Simulation summary

crystal	symmetry	system	functional	volume [Å3/atom]	experimental value
stannite Cu2HgSnS4	-	(001) biaxial strain, ε = -0.75%	DFT-HSE06	21	-
trigonal Ta2WSnS8	P3m1, #156	-	DFT (LDA)	18	-
rhombohedral GeSi3	R3m, #160	(0001) biaxial strain, ε = -1.6%	DFT-r2SCAN	20	-
rhombohedral KBiS2	R3m, #160	P = 3 GPa	MACE-MPA-0 (machine-learned potential)	26	KBiS2 (R-3m) at ambient pressure: volume 27.18 Å³/atom (293 K, diffraction)
TaSi2	Cmcm	-	DFT-PBEsol	15	TaSi2 (P6422): volume 14.47 Å³/atom (diffraction)
rock-salt NbC	Fm-3m	+1% biaxial strain in the (110) plane	DFT-PBEsol	11	unstrained NbC (Fm-3m): volume 11.16 Å³/atom (diffraction)
orthorhombic BaS3	Aea2, #41	-	PET-OMAD-S (machine-learned potential)	27	BaS3 (P21212): volume 24.16 Å³/atom (diffraction)
monoclinic Sr2GaSi	C2, #5	-	DFT-r2SCAN	29	-